DFT results

GW (G0W0 from PBE) run on trigonal AlGaCu2O4 [P-3m1, #164], under uniaxial strain of +2% in the [0001] direction finished: calculated Eg = 2.4 eV [observed: unstrained CuAl0.5Ga0.5O2 (alloy, R-3m): band gap = 2.84 eV (optical absorption)]
PET-MAD-S 1.6 (machine-learned potential) run on monoclinic Ge4Si3C [Cm, #8], -1.2% biaxial strain parallel to (001) finished: V/N = 18 Å3/atom
GW (G0W0 from PBE) run on zinc-blende Si0.5Ge0.5, -2.25% (001) biaxial strain, out-of-plane dimension fixed finished: calculated Eg (direct) = 2.917 eV
PBE run on rhombohedral TaZrSi2 [R-3m, #166] finished: second-order elastic constant C13 = 116.7 GPa, second-order elastic constant C33 = 169.8 GPa, second-order elastic constant C44 = 102.8 GPa, direction-averaged Drude plasma frequency = 4.342 eV, Drude ħω_p (ab-plane component) = 4.372 eV, ħω_p,c = 4.281 eV